Computed values

Q: What does DFT-r2SCAN give for Zn3(AsO4)2 (space group R3)?
A: The shear modulus μ is 22 GPa and the Young's modulus of elasticity is 58 GPa.

Q: What does DFT-r2SCAN give for GdNi4Al (space group Cmmm)?
A: The magnetization M is 1.2 μB/atom.

Task: estimate the DFT-r2SCAN result for Al2 Au1 Hf3 Pd1 Pt1 Sb1 (space group P3m1, #156).
Answer: density 10.96 g/cm3, energy above the lowest-energy combination of other phases 55 meV atom⁻¹ and cohesion energy 5.50 eV atom⁻¹

Q: What does r2SCAN+rVV10 give for intermetallic NaMg2Zr3 (space group P-6m2, #187)?
A: The magnetization M is 0.0 μB/atom.

Task: estimate the DFT-r2SCAN result for Rb3Nb8O12 (rubidium niobium oxide) (space group I4mm, #107).
Answer: shear modulus μ 59 GPa and Young's modulus of elasticity 149 GPa

Q: What does DFT-HSE06 give for Li1 Na3 O7 P2 (space group C2221, #20)?
A: The computed band gap is 7.1 eV.

Q: What does DFT-HSE06 give for Ca1 Na1 O6 Ta1 Zr1 (space group P21, #4)?
A: The computed band gap is 5.2 eV.

Q: What does DFT-r2SCAN give for As1 Ca1 Ir2 Si1(112) (space group P4/nmm, #129)?
A: The work function Φ is 4.2 eV.

Q: What does r2SCAN+rVV10 give for InGa2As3 (space group Cmc21)?
A: The mean atomic volume is 24 A^3/atom.

Task: estimate the DFT-r2SCAN result for Ir2Ga2Ge (space group P-3m1).
Answer: ΔHf -0.3 eV atom⁻¹

Q: What does DFT-r2SCAN give for NaCu6O8 (space group Fm-3m)?
A: The E(lowest non-FM order) − E(FM) is 5 meV per magnetic atom.

Task: estimate the DFT-r2SCAN result for the (210) face of TaNb38O40 (tantalum niobium oxide) (space group P4, #75).
Answer: surface formation energy 2.1 J m⁻²

Q: What does DFT-r2SCAN give for cubic perovskite CsCdF3 (space group Pm-3m)?
A: The r2SCAN high-frequency relative permittivity is 2.53.

Task: estimate the DFT-r2SCAN result for MgNb3O6 (magnesium niobium oxide) (space group P-62m, #189).
Answer: ΔHf -2.7 eV atom⁻¹

Task: estimate the DFT-r2SCAN result for TlBiS2 (thallium bismuth disulfide) (space group R-3m, #166).
Answer: density 7.26 g/cm3, energy above the lowest-energy combination of other phases -19 meV atom⁻¹ and cohesion energy 3.06 eV atom⁻¹

Task: estimate the DFT-HSE06 result for MgTa2O6 (magnesium ditantalate) (space group Pbcn, #60).
Answer: computed direct gap Eg^dir 4.93 eV and computed band-gap energy (incl. SOC) 4.88 eV
As measured, MgTa2O6 (P42/mnm) has an optical gap of 4.28 eV (at an unstated temperature, from the absorption edge in transmission, on a single crystal).

Q: What does r2SCAN+rVV10 give for the (111) face of RbCdCl3 (rubidium cadmium trichloride) (space group Pnma, #62)?
A: The surface formation energy is 0.4 J m⁻².

Q: What does DFT-PBEsol give for Sr2MnTiO6 (space group P4/mmm)?
A: The computed direct gap Eg^dir is 1.23 eV.

Task: estimate the r2SCAN+rVV10 result for Li3Rh4AgCd4Sn4 (space group P-43m).
Answer: magnetization M 0.0 μB/atom

Q: What does DD-r2SCANH with spin-orbit coupling give for Cu3 Ir8 Li4 Sb4 Sc3 Sn6 Zr7 (space group Cm, #8)?
A: The computed band gap is 0.9 eV.

Q: What does DFT-HSE06 give for As1 O1 Y1 Zn1 (space group P4/nmm, #129)?
A: The computed direct gap Eg^dir is 1.81 eV and the computed band-gap energy (incl. SOC) is 1.70 eV.
In the lab, it shows a band gap of 1.9 eV (optical).

Q: What does DFT-r2SCAN give for the (101) face of HfAl2Si (hafnium aluminum silicide) (space group I4/mmm, #139)?
A: The surface formation energy is 1.5 J m⁻².

Q: What does DFT-r2SCAN give for the (103) surface of PbY2O2 (space group I4/mmm)?
A: The surface formation energy is 0.8 J m⁻².

Q: What does DFT-r2SCAN give for Fe8Co8Ga5Te4 (iron cobalt gallium telluride) (space group P4/mmm, #123)?
A: The ΔHf is 0.1 eV atom⁻¹.

Task: estimate the r2SCAN+rVV10 result for Cd9 Hg9 S16 Te4 Zn2 (space group P2, #3).
Answer: mean atomic volume 26 A^3/atom

Task: estimate the r2SCAN+rVV10 result for Ir6 Ru4 Sb11 Te9 (space group P1, #1).
Answer: shear modulus μ 79 GPa and Young's modulus of elasticity 198 GPa

Q: What does DFT-HSE06 give for Ba21 F12 O1 S8 Se6 (space group P31m, #157)?
A: The computed band gap is 3.0 eV.

Task: estimate the DFT-r2SCAN result for PaZrC2 (protactinium zirconium carbide) (space group R-3m, #166).
Answer: density 9.67 g/cm3, energy above the lowest-energy combination of other phases 22 meV atom⁻¹, cohesion energy 7.59 eV atom⁻¹ and Fermi-level density of states 0.45 per eV per atom

Task: estimate the PET-MAD, by classical dynamics result for Ag3Nb4S8 (silver niobium sulfide) (space group P63mc, #186) (element: Ag, temperature: 600, vacancies: 0).
Answer: log10 of the Ag tracer diffusivity (or its upper bound) at 600 K in the defect-free crystal from universal MLIP molecular dynamics -4.95 cm²/s and universal-potential MD activation energy Q for silver diffusion in the ideal crystal 0.20 eV

Task: estimate the DFT-r2SCAN result for intermetallic Ta2MnCo3 (space group R-3m, #166) (remark: the magnetic order is undecided).
Answer: site magnetic moment (max.) 2.51 μB, saturation magnetic polarisation Js 0.56 T and modulus of the electron spin polarization P(EF) 56 %

Task: estimate the DFT-r2SCAN result for ζ-niobia.
Answer: degree of elongation of the equilibrium particle shape 1.33, degree of flatness of the equilibrium particle shape 1.08, surface area fraction of the dominant form on the equilibrium crystal shape 33 %, weighted surface energy of the Wulff shape 0.88 J m⁻², nanoparticle formation energy (size 5 nm) -2.801 eV atom⁻¹ and sphericity of the Wulff shape 0.90

Q: What does HSE06 (on a learned potential's structures, which DFT didn't relax again where its forces were small, with any size correction from that potential's own relaxations, and in HSE06's lattice) give for orthorhombic lanthanum vanadium trioxide (ion: H, by: interstitial, directions: 3)?
A: The HSE06-calculated migration energy Em for 3D diffusion of H_i is 0.53 eV.